Calculated properties

We ran GGA-PBEsol on the niobium tungsten hafnium carbide NbWHfC3 (space group No. 156) and found that its c33 is 313.4 GPa, its c44 is 58.01 GPa, its Poisson's ratio (Hill) is 0.370, its v_L (polycrystal) is 5.533 km s⁻¹, its transverse wave speed c_T in a polycrystalline solid is 2.511 km s⁻¹ and its Θ_D (elastic) is 350.3 K.
When the cadmium titanium tin carbide CdTi4SnC2 (space group No. 187) is calculated with GGA-PBEsol, the c33 is 252.3 GPa, the c44 is 72.94 GPa, the Poisson's ratio (Hill) is 0.231, the v_L (polycrystal) is 6.355 km s⁻¹, the transverse wave speed c_T in a polycrystalline solid is 3.758 km s⁻¹ and the Θ_D (elastic) is 507.7 K.
We ran vdW-DF2 on the thallium magnesium scandium chloride TlMgScCl6 (space group No. 149) and found that its c33 is 17.27 GPa, its c44 is 9.64 GPa, its Poisson's ratio (Hill) is 0.318, its v_L (polycrystal) is 3.250 km s⁻¹, its transverse wave speed c_T in a polycrystalline solid is 1.680 km s⁻¹ and its Θ_D (elastic) is 181.0 K.
We ran GGA-PBEsol on intermetallic Ru2PtGa4 (space group No. 139) and found that its c33 is 270.4 GPa, its c44 is 87.06 GPa, its Poisson's ratio (Hill) is 0.326, its v_L (polycrystal) is 5.071 km s⁻¹, its transverse wave speed c_T in a polycrystalline solid is 2.576 km s⁻¹ and its Θ_D (elastic) is 347.9 K.
We ran vdW-DF-cx on the copper scandium chloride CuScCl4 (space group No. 82) and found that its c33 is 19.61 GPa, its c44 is 9.77 GPa, its Poisson's ratio (Hill) is 0.293, its v_L (polycrystal) is 2.759 km s⁻¹, its transverse wave speed c_T in a polycrystalline solid is 1.492 km s⁻¹ and its Θ_D (elastic) is 170.3 K.
We ran HSE06 on Sr2PdAgN (space group P4/mmm) and found that its c33 is 150.7 GPa, its c44 is 24.19 GPa, its Poisson's ratio (Hill) is 0.283, its v_L (polycrystal) is 4.102 km s⁻¹, its transverse wave speed c_T in a polycrystalline solid is 2.256 km s⁻¹ and its Θ_D (elastic) is 264.6 K.
When Fr2KInH2F4 (space group No. 139) is calculated with HSE06, the c33 is 38.61 GPa, the c44 is 10.54 GPa, the Poisson's ratio (Hill) is 0.278, the v_L (polycrystal) is 2.894 km s⁻¹, the transverse wave speed c_T in a polycrystalline solid is 1.605 km s⁻¹ and the Θ_D (elastic) is 193.8 K.
We ran rVV10 on Zr3S2SeTe3 (space group No. 146) and found that its c33 is 41.11 GPa, its c44 is 10.50 GPa and its Poisson's ratio (Hill) is 0.249.
When Hf3ZrCN3 (space group No. 123) is calculated with GGA-PBEsol, the c33 is 596.1 GPa, the c44 is 145.7 GPa, the Poisson's ratio (Hill) is 0.229, the v_L (polycrystal) is 6.496 km s⁻¹, the transverse wave speed c_T in a polycrystalline solid is 3.850 km s⁻¹ and the Θ_D (elastic) is 558.6 K.
We ran GGA-PBEsol on gallium orthovanadate (space group No. 82) and found that its c33 is 36.14 GPa, its c44 is 3.62 GPa, its v_L (polycrystal) is 2.829 km s⁻¹, its transverse wave speed c_T in a polycrystalline solid is 1.838 km s⁻¹ and its Θ_D (elastic) is 219.7 K.
When the yttrium platinum telluride YPt5Te (space group No. 123) is calculated with GGA-PBEsol, the c33 is 217.0 GPa, the c44 is 39.32 GPa, the Poisson's ratio (Hill) is 0.382, the v_L (polycrystal) is 3.856 km s⁻¹, the transverse wave speed c_T in a polycrystalline solid is 1.686 km s⁻¹ and the Θ_D (elastic) is 216.2 K.
We ran GGA-PBEsol on SrIrSi (space group P4/nmm) and found that its c33 is 23.81 GPa, its c44 is 29.39 GPa, its unscreened plasma energy averaged over polarisation directions is 3.668 eV, its ħω_p,ab is 3.323 eV, its Drude plasma frequency for light polarized along c is 4.275 eV and its direction-averaged resistivity scaling figure of merit (ρ_0λ) is 18.41 10⁻¹⁶ Ω m².
We ran GGA-PBEsol on intermetallic Pt6InAl (space group No. 123) and found that its c33 is 320.8 GPa, its c44 is 103.2 GPa, its Poisson's ratio (Hill) is 0.345, its v_L (polycrystal) is 4.418 km s⁻¹, its transverse wave speed c_T in a polycrystalline solid is 2.150 km s⁻¹ and its Θ_D (elastic) is 290.1 K.
When Zn3InAlSe5S (space group No. 146) is calculated with GGA-PBEsol, the c33 is 103.7 GPa, the c44 is 21.36 GPa, the highest zone-center phonon frequency of the computed cell is 354.8 1/cm, the alloy formation enthalpy from the R3 parent compounds Zn3InAlSe6 and Zn3InAlS6 is 3.218 meV per atom, the Poisson's ratio (Hill) is 0.279 and the v_L (polycrystal) is 3.979 km s⁻¹.
When the vanadium tungsten molybdenum silicide VWMo2Si8 (space group No. 123) is calculated with GGA-PBEsol, the c33 is 505.8 GPa, the c44 is 209.0 GPa, the Poisson's ratio (Hill) is 0.171, the v_L (polycrystal) is 8.125 km s⁻¹, the transverse wave speed c_T in a polycrystalline solid is 5.120 km s⁻¹ and the Θ_D (elastic) is 711.5 K.
When the barium vanadium phosphide BaV2P2 (space group No. 139) is calculated with GGA-PBEsol, the c33 is 133.7 GPa, the c44 is 64.34 GPa, the unscreened plasma energy averaged over polarisation directions is 3.318 eV, the ħω_p,ab is 3.723 eV, the Drude plasma frequency for light polarized along c is 2.304 eV and the direction-averaged resistivity scaling figure of merit (ρ_0λ) is 16.22 10⁻¹⁶ Ω m².
When SnGe3Te4 (space group No. 156) is calculated with rVV10, the c33 is 28.34 GPa, the c44 is 5.31 GPa, the highest zone-center phonon frequency of the computed cell is 180.6 1/cm, the alloy formation enthalpy from the P3m1 parent compounds GeTe and SnTe is 5.723 meV per atom and the Poisson's ratio (Hill) is 0.302. In the lab, SnGe3Te4 (alloy, R3m) shows a Poisson's ratio of 0.29 (resonant ultrasound spectroscopy at room temperature).
When intermetallic Nb3Mo3CuAl (space group No. 146) is calculated with GGA-PBEsol, the c33 is 295.9 GPa, the c44 is 105.0 GPa, the Poisson's ratio (Hill) is 0.323, the v_L (polycrystal) is 6.039 km s⁻¹, the transverse wave speed c_T in a polycrystalline solid is 3.090 km s⁻¹ and the Θ_D (elastic) is 412.7 K.
We ran GGA-PBEsol on the yttrium zinc silicide YZnSi (space group No. 109) and found that its c33 is 216.0 GPa, its c44 is 67.57 GPa, its unscreened plasma energy averaged over polarisation directions is 4.216 eV, its ħω_p,ab is 4.215 eV, its Drude plasma frequency for light polarized along c is 4.218 eV and its direction-averaged resistivity scaling figure of merit (ρ_0λ) is 15.92 10⁻¹⁶ Ω m².
When intermetallic LaCuGa2Al (space group No. 119) is calculated with GGA-PBEsol, the c33 is 143.9 GPa, the c44 is 61.73 GPa, the unscreened plasma energy averaged over polarisation directions is 4.117 eV, the ħω_p,ab is 4.462 eV, the Drude plasma frequency for light polarized along c is 3.321 eV and the direction-averaged resistivity scaling figure of merit (ρ_0λ) is 20.28 10⁻¹⁶ Ω m².
When the zirconium titanium palladium silicide ZrTiPd2Si4 (space group No. 99) is calculated with GGA-PBEsol, the c33 is 203.2 GPa, the c44 is 96.69 GPa, the Poisson's ratio (Hill) is 0.251, the v_L (polycrystal) is 6.339 km s⁻¹, the transverse wave speed c_T in a polycrystalline solid is 3.656 km s⁻¹ and the Θ_D (elastic) is 488.6 K.
When Ca4SbAs (space group P4/mmm) is calculated with GGA-PBEsol, the c33 is 84.61 GPa, the c44 is 16.40 GPa, the unscreened plasma energy averaged over polarisation directions is 2.987 eV, the ħω_p,ab is 2.965 eV, the Drude plasma frequency for light polarized along c is 3.032 eV and the direction-averaged resistivity scaling figure of merit (ρ_0λ) is 26.03 10⁻¹⁶ Ω m².
When chalcopyrite beryllium silicon nitride is calculated with r²SCAN, the c33 is 424.4 GPa, the c44 is 255.2 GPa, the Poisson's ratio (Hill) is 0.187, the v_L (polycrystal) is 12.25 km s⁻¹, the transverse wave speed c_T in a polycrystalline solid is 7.602 km s⁻¹ and the Θ_D (elastic) is 1230 K.
We ran GGA-PBEsol on intermetallic Nb4Rh (space group No. 166) and found that its c33 is 307.0 GPa, its c44 is 82.08 GPa, its unscreened plasma energy averaged over polarisation directions is 5.134 eV, its ħω_p,ab is 4.938 eV, its direction-averaged resistivity scaling figure of merit (ρ_0λ) is 9.136 10⁻¹⁶ Ω m² and its (ρλ)_ab is 9.489 10⁻¹⁶ Ω m².